DFT results

1. tetragonal Na2MnOF4 (P4/m): r2SCAN+U total magnetic moment per atom 0.0 Bohr magnetons per atom
2. tetragonal Rh2CoSb: r2SCAN+rVV10 total magnetic moment per atom 0.6 Bohr magnetons per atom; vs measured: saturation moment per atom 0.65 μB (tetragonal D0_22 Heusler, single crystal, 2 K, magnetometry)
3. rhombohedral Mn2Ni4GaSn (R-3m): DFT (r2SCAN) total magnetic moment per atom 1.1 Bohr magnetons per atom
4. YPtAs-type BaPtAs: r2SCAN+rVV10 total magnetic moment per atom 0.0 Bohr magnetons per atom
5. tetragonal RbCaFe4As4 (P4/mmm): DFT (r2SCAN) total magnetic moment per atom 0.0 Bohr magnetons per atom
6. Ti4SiC3 (P63/mmc): DFT-PBE total magnetic moment per atom 0.0 Bohr magnetons per atom
7. CsPbBiF6 (P-1): DFT (r2SCAN) total magnetic moment per atom 0.0 Bohr magnetons per atom
8. hexagonal Hf6GeAs2 (P-62m): DFT (r2SCAN) total magnetic moment per atom 0.0 Bohr magnetons per atom
9. hexagonal BaCuP (P6_3/mmc): DFT (r2SCAN) total magnetic moment per atom 0.0 Bohr magnetons per atom
10. monoclinic AlWO4 (C2/m): DFT (r2SCAN) total magnetic moment per atom 0.0 Bohr magnetons per atom
11. monoclinic Ba2GeSe4 (P2_1/m): DFT (r2SCAN) total magnetic moment per atom 0.0 Bohr magnetons per atom
12. triclinic Li14Si3O13 (P-1): DFT (r2SCAN) total magnetic moment per atom 0.0 Bohr magnetons per atom
13. monoclinic CuGaO3 (C2/m): r2SCAN+rVV10 total magnetic moment per atom 0.0 Bohr magnetons per atom
14. hexagonal Pt2Al (P-62m): DFT-PBE total magnetic moment per atom 0.0 Bohr magnetons per atom
15. tetragonal CaNiC2 (P4_1): DFT-PBE total magnetic moment per atom 0.0 Bohr magnetons per atom
16. monoclinic Li3In3Sn2Si (Cc): DFT (r2SCAN) total magnetic moment per atom 0.0 Bohr magnetons per atom
17. monoclinic Y2Ru2BeB3 (P2_1): DFT (r2SCAN) total magnetic moment per atom 0.0 Bohr magnetons per atom
18. tetragonal Rb3CuF5 (P4/mbm): DFT (r2SCAN) (remark: the magnetic order is undecided) total magnetic moment per atom 0.1 Bohr magnetons per atom
19. tetragonal Li4TiSe4 (I-42m): r2SCANh total magnetic moment per atom 0.0 Bohr magnetons per atom
20. S2Cl2 (Fdd2): r2SCAN+D4 total magnetic moment per atom 0.0 Bohr magnetons per atom
21. hexagonal BaThTeO6 (P-6c2): DFT (r2SCAN) total magnetic moment per atom 0.0 Bohr magnetons per atom
22. monoclinic CoOsSb4 (C2/m): DFT (r2SCAN) total magnetic moment per atom 0.0 Bohr magnetons per atom
23. trigonal Pt2ZrS6 (P-31m): r2SCAN+rVV10 total magnetic moment per atom 0.0 Bohr magnetons per atom
24. hexagonal K5AuAs2 (P6_3/mmc): DFT (r2SCAN) total magnetic moment per atom 0.0 Bohr magnetons per atom